Calculated properties

crystal; space group; system; theory; result; expt.
Al2SiTe; I-42d, no. 122; temperature: 300, mass of: Te, mass: 32.1; Boltzmann equation in r2SCAN, with Te's mass set to 32.1; "share of the lattice thermal conductivity that is tunnelling between modes at 300 K by the Boltzmann equation in r2SCAN, with one element's mass changed 1.18 %; share of the heat-carrying phonons' scattering that is by four-phonon collisions at 300 K by the Boltzmann equation in r2SCAN, with one element's mass changed 9.6 %; free path beyond which half of the heat is carried at 300 K by the Boltzmann equation in r2SCAN, with one element's mass changed 154.0 nm; lattice thermal conductivity along a at 300 K by the Boltzmann equation in r2SCAN, with one element's mass changed 25.76 W/(m K); lattice thermal conductivity along b at 300 K by the Boltzmann equation in r2SCAN, with one element's mass changed 25.76 W/(m K); lattice thermal conductivity along c at 300 K by the Boltzmann equation in r2SCAN, with one element's mass changed 25.62 W/(m K)"; -
HgBeTe2; I-42d, no. 122; -; HSEsol; formation energy -0.4 eV per atom; -
Ba2SnSi2O8; P4bm, no. 100; -; r2SCAN+U; volume 15 Å³ per atom; -
Ca4BiI5; C2/m, no. 12; -; HSE06 hybrid DFT; magnetic moment 0.0 μB per atom; -
CuZn2GaTe4; I-42m, no. 121; -; Boltzmann equation in r2SCAN+rVV10; "share of the lattice thermal conductivity that is tunnelling between modes at 300 K by the Boltzmann equation in r2SCAN 1.07 %; ratio of the best direction's lattice thermal conductivity to the worst's at 300 K by the Boltzmann equation in r2SCAN 1.01; lattice thermal conductivity in its worst direction at 300 K by the Boltzmann equation in r2SCAN 12.98 W/(m K); mean width of the phonons, as a share of their frequency, at 300 K by the Boltzmann equation in r2SCAN 1.00 %; mean lattice thermal conductivity in r2SCAN with dispersion forces at 300 K 13.1 W/(m K)"; -
G-phase Hf6Co16Si7; -; -; r2SCAN meta-GGA; "density 10.20 g/cm³; energy above competing phases -65 meV/atom; cohesive energy 5.66 eV/atom; states at Fermi level 0.39 per eV per atom"; -
Cd3CrO6; P-1, no. 2; -; HSE06 hybrid DFT; calculated least direct gap 2.87 eV; -
SrIrIn2; Cmcm, no. 63; -; r2SCAN meta-GGA; volume 24 Å³ per atom; -
Ba2CeCu4O8; Cmmm, no. 65; -; r2SCAN+U; bulk modulus 127 GPa; -
Rh7B3; P6_3mc, no. 186; -; r2SCAN, with independent particles; "film's extinction coefficient k at 365 nm 2.71; film's refractive index n at 365 nm 2.14"; -
Sc4TaN5; Immm, no. 71; -; GGA-PBEsol; "phonon-limited resistivity at 300 K along the best direction 21.20 μΩ cm; ratio of the highest to the lowest resistivity by direction 3.10; phonon-limited resistivity at 77 K by Ziman's formula 3.76 μΩ cm; rise of the phonon-limited resistivity with temperature at 300 K 0.424 % per K; Drude lifetime of the electrons at 300 K 7.3 fs; plasma energy in PBEsol 4.68 eV"; -
indium(II) selenide (InSe); R3m, no. 160; -; HSE06+D3; magnetic moment 0.0 μB per atom; -
CaFe2O4; Pnma; -; r2SCAN meta-GGA; bulk modulus 178 GPa; bulk modulus = 159 GPa (single crystal, single-crystal X-ray diffraction under pressure)
Ag2ZnGeSe2S2; Pmn21; -; HSE06 hybrid DFT; calculated least direct gap 1.54 eV; -
ordered Mg0.75Zn0.25O; Pm-3m, no. 221; -; a model fitted to full electron-phonon transport (PBEsol, on bands fitted to HSE06's); best power factor with electrons, as a mean over directions, by a model fitted to full matrix elements 5.6 μW/(cm K²); -
KTa3O8; P2_1/c, no. 14; -; r2SCAN meta-GGA; "shear modulus 52 GPa; Young's modulus 133 GPa"; -